Computed values

Formula, Space group, System, Method, Remark, Result, experiment
B2 ZrRu, Pm-3m, -, SevenNet-0 (machine-learned potential), -, maximum phonon frequency at Γ (simulation cell) 149.1 1/cm, -
2H-WSe2, P63/mmc, +2.4% shear strain between [11-20] and [1-100], GFN1-xTB (tight binding), without LO-TO splitting, highest phonon wavenumber at q = 0 (without LO–TO splitting) 311 1/cm, unstrained WSe2 (P63/mmc): highest zone-centre phonon 310 cm⁻¹ (resonant Raman scattering)